Computed values

With r2SCAN+D3(BJ)-ATM, we obtain for In₄N₂PSb [P3m1] a mean atomic volume of 22 Å³/atom.
Calculations on silica [Pnma] with DFT-PBEsol yield a mean atomic volume of 8 Å³/atom. Experiment gives SiO2 (P3221) a volume of 12.56 Å³/atom (298 K, diffraction).
With hybrid DFT (HSE06), we obtain for SrZnOTe [Cmc21] a mean atomic volume of 24 Å³/atom.
With GFN1-xTB (tight binding), we obtain for anti-CdI2-type dititanium oxide [P3̄m1] a mean atomic volume of 13 Å³/atom.
With r2SCAN+rVV10+SOC, we obtain for CdAsS₂Br [C2/m] a mean atomic volume of 23 Å³/atom.
With DFT (r2SCAN), we obtain for Sc₂HfN₂ [R3̄m] a mean atomic volume of 14 Å³/atom.
With DFT (r2SCAN), we obtain for Ti2NbAl3 [P-3m1] a mean atomic volume of 16 Å³/atom.
Calculations on C40 vanadium disilicide with hybrid DFT (HSE06) yield a mean atomic volume of 12 Å³/atom. In the lab, it shows a volume of 12.82 Å³/atom (diffraction).
With hybrid DFT (HSE06), we obtain for BaSrF₂ [R3̄m] a mean atomic volume of 29 Å³/atom.
Calculations on SiSn [Cm] (at 1.5 GPa) with hybrid DFT (HSE06) yield a mean atomic volume of 26 Å³/atom.
With DFT-PBEsol, we obtain for Ag₂GeS₃ [Cc] (+0.5% biaxial strain in the (010) plane) a mean atomic volume of 22 Å³/atom. In experiments on unstrained Ag2GeS3 (Cmc21), the volume is 22.06 Å³/atom (diffraction).
With DFT (LDA), we obtain for Ca₂HfSnO₆ [C2/m] a mean atomic volume of 12 Å³/atom.
With r2SCAN0, we obtain for In₂Ga₃As₂Sb₃ [R3m] (-1% biaxial strain in the (10-10) plane) a mean atomic volume of 28 Å³/atom.
Calculations on aluminum nitride [P4₂/mnm] with DFT (LDA) yield a mean atomic volume of 11 Å³/atom. In experiments on AlN (P63mc), the volume is 10.43 Å³/atom (diffraction).
Calculations on Ti₄C₂GeZn [P6̄m2] with BEEF-vdW yield a mean atomic volume of 14 Å³/atom.
Calculations on Cu3Au-type PdCu₃ with MEAM (force field) yield a mean atomic volume of 12 Å³/atom. Measurements on PdCu3 (Pm-3m) find a volume of 12.56 Å³/atom (diffraction).